Computed values

HSE06 hybrid DFT predicts that tetragonal Cd₃SeTe₂ (100) [I-4m2] (film thickness 4.5 Å) has a theoretical direct band gap of 2.617 eV.
HSE06@PBE gives Ga2AlAs2Sb [I-4m2] a theoretical direct band gap of 0.801 eV.
HSE06@PBE gives orthorhombic GeZrO₄ (100) [Cmmm] (film thickness 13.2 Å) a theoretical direct band gap of 2.709 eV.
DFT (PBEsol) predicts that the (100) surface of Cd2SSe [P4/nmm] (8.0 Å film) has a theoretical direct band gap of 0.697 eV.
DFT (PBE) predicts that a (110) slab of orthorhombic tridymite (SiO₂) [C222₁] (film thickness 4.4 Å) has a theoretical direct band gap of 5.439 eV. Experiment gives bulk SiO2 (P42/mnm) an optical gap of 8.75 eV (single crystal, 290 K, optical absorption threshold).
HSE06@PBE gives rock-salt NaBr (001) [Fm-3m] (film thickness 9.1 Å) a theoretical direct band gap of 5.307 eV. As measured, bulk NaBr (NaCl structure, Fm-3m) has a band gap of 7.5 eV.
WC gives the (001) surface of rock-salt AgCl [Fm-3m] (16.3 Å film) a theoretical direct band gap of 2.109 eV. Experiment gives bulk AgCl (Fm-3m) a smallest direct gap of 5.15 eV.
HSE06 hybrid DFT gives cubic HfSiO₄ (110) [F-43m] (film thickness 5.9 Å) a theoretical direct band gap of 6.133 eV.
PBE0@PBE gives GaPN2O [Cm] a theoretical direct band gap of 6.386 eV.
HSE06 hybrid DFT predicts that the (010) surface of SiGe [Imm2] (12.9 Å film, hydrogen-capped) has a theoretical direct band gap of 1.339 eV.
HSE06@PBE gives a film, in (110) orientation, of MgSiN₂ (thickness ≈ 10 Å, indices referred to the ordered cell, Hg substituted for the outermost Mg) a theoretical direct band gap of 3.594 eV.
DFT (PBE) gives trigonal SrCd₂Sb₂ (11-20) [P-3m1] (film thickness 7.2 Å) a theoretical direct band gap of 0.368 eV.